r²SCAN gives Li<sub>6</sub>Y(BO<sub>3</sub>)<sub>3</sub> (No. 14) a density of 2.73 g/cm³, an energy relative to competing phases of 5 meV atom⁻¹ and a cohesive energy of the solid of 5.71 eV/atom.
r²SCAN gives α-quartz-type GaAsO4 (P3121) a cell volume per atom of 14 Å³/atom. Measurements on it find a volume of 13.63 Å³/atom (293 K, diffraction).
r²SCAN gives K<sub>2</sub>CdSiO<sub>4</sub> (No. 29) a cell volume per atom of 16 Å³/atom.
isotropic Eliashberg theory in r2SCAN gives NiZnGa (No. 131) an isotropic Eliashberg T<sub>c</sub> (r2SCAN) of 0.0 K.